DFT results

Crystal & Symmetry & System & Theory & Result & lab value \\
\hline
spinel zinc aluminum selenide & - & - & DFT (r2SCAN) & volume 21.2 Å³ per atom & ZnAl2Se4 (I-4): volume 23.58 Å³/atom (diffraction) \\
C$_2$CrSr & No. 194 & - & DFT (PBEsol) & formation energy 0.14 eV per atom & - \\
GeS$_2$ (germanium disulphide) & No. 122 & - & DFT (r2SCAN) & electronic permittivity by r2SCAN 4.89 & - \\
TaCoAs2 & Pnma & (100) surface, no spin & DFT (PBEsol) & work function 4.32 eV & - \\
B$_3$Ga$_2$ & No. 12 & - & DFT (r2SCAN) & density 4.84 g/cm³; energy above competing phases 121 meV/atom; cohesive energy 4.73 eV/atom; states at Fermi level 0.13 per eV per atom & - \\
Gd$_2$O$_5$Zr & No. 63 & - & DFT (r2SCAN) & bulk modulus 145 GPa & - \\
Ge$_2$O$_6$Re & No. 162 & - & DFT (r2SCAN) & density 8.00 g/cm³; cohesive energy 5.24 eV/atom & - \\
CoGeMn$_2$ & No. 8 & - & DFT (r2SCAN) & volume 13.1 Å³ per atom & - \\
GaHf3N5 & C2/m & - & DFT (r2SCAN) & density 9.84 g/cm³; cohesive energy 6.63 eV/atom & - \\
Fe$_6$GaNiRh$_4$ & No. 123 & - & DFT (r2SCAN) & largest atomic moment 3.40 μB; magnetisation 1.68 T; size of the spin polarisation at Fermi level 57 %; lead of parallel spins over the best other order 29 meV per magnetic atom & - \\
FeIr$_2$Na$_3$O$_9$Sc$_2$ & No. 187 & - & hybrid DFT (HSE06) & calculated least direct gap 1.09 eV & - \\
GeSi2N4 & Cc & - & DFT (r2SCAN) & density 3.97 g/cm³; energy above competing phases 4 meV/atom; cohesive energy 5.53 eV/atom & - \\
orthorhombic LaFeO3 & Pnma & - & r2SCAN+U & formation energy -2.85 eV per atom & formation enthalpy -1374 kJ/mol, or -2.848 eV/atom (298 K) \\
SbB2O3F3 & C2 & - & r2SCAN+rVV10 & magnetic moment 0.00 μB per atom & - \\
Cr2VO5 & P2/c & - & r2SCAN+U & volume 10.0 Å³ per atom & - \\
MgO$_6$SSr$_2$ & No. 67 & - & DFT (r2SCAN) & calculated least direct gap 4.36 eV & - \\
NiFe2O4 & C2/m & - & r2SCAN+U & formation energy -1.53 eV per atom & NiFe2O4 (trevorite, Fd-3m): formation enthalpy -1070.5 kJ/mol (298 K) \\
tetragonal copper manganese arsenide & - & - & DFT (r2SCAN) & calculated band gap 0.00 eV & - \\
CO$_6$Si$_2$ & No. 74 & - & DFT (r2SCAN) & magnetic moment 0.00 μB per atom & - \\
Mn$_2$Pt & No. 139 & - & DFT (r2SCAN) & volume 14.9 Å³ per atom & - \\
C$_5$TaW$_4$ & No. 38 & - & DFT (r2SCAN) & bulk modulus 382 GPa & - \\
Bi$_2$O$_3$ (bismuth sesquioxide) & No. 114 & - & G0W0 from r2SCAN (with r2SCAN's spin-orbit coupling added) & calculated least direct gap by G0W0 with spin-orbit coupling 2.75 eV; calculated excess of the least direct gap over the band gap by G0W0 with spin-orbit coupling 0.00 eV & - \\
Mn2MoO6 & P-31m & - & r2SCAN+U & density 5.39 g/cm³; energy above competing phases 77 meV/atom & - \\
HfLa$_2$O$_5$ & No. 36 & - & derived from the RPA on the volume (on r2SCAN's orbitals) & density by the RPA 7.87 g/cm³ & - \\
Ge$_2$In & No. 147 & - & DFT (r2SCAN) & volume 25.3 Å³ per atom & - \\
O$_4$V$_3$ & No. 15 & - & r2SCAN+U & largest atomic moment 2.06 μB; magnetisation 0.00 T; lead of parallel spins over the best other order -157 meV per magnetic atom & - \\
Al$_2$B$_5$ & No. 164 & - & DFT (r2SCAN) & density 2.92 g/cm³; energy above competing phases 28 meV/atom; cohesive energy 5.48 eV/atom; states at Fermi level 0.13 per eV per atom & - \\
Ag$_2$CdPbTe$_4$ & No. 82 & - & r2SCAN+rVV10 & magnetic moment 0.00 μB per atom & - \\
O$_7$Sb$_2$Ti & No. 18 & no spin & r2SCAN+rVV10 & formation energy -2.04 eV per atom & - \\
C$_5$MnTi$_4$ & No. 87 & (001) face & DFT (r2SCAN) & surface energy 1.67 J/m² & - \\
Br$_6$SiYb & No. 2 & - & r2SCAN+rVV10 & density 3.99 g/cm³; energy above competing phases 9 meV/atom; cohesive energy 3.39 eV/atom; states at Fermi level 0.62 per eV per atom & - \\
Se$_7$Sn$_3$ & No. 164 & - & r2SCAN+rVV10 & volume 26.6 Å³ per atom & - \\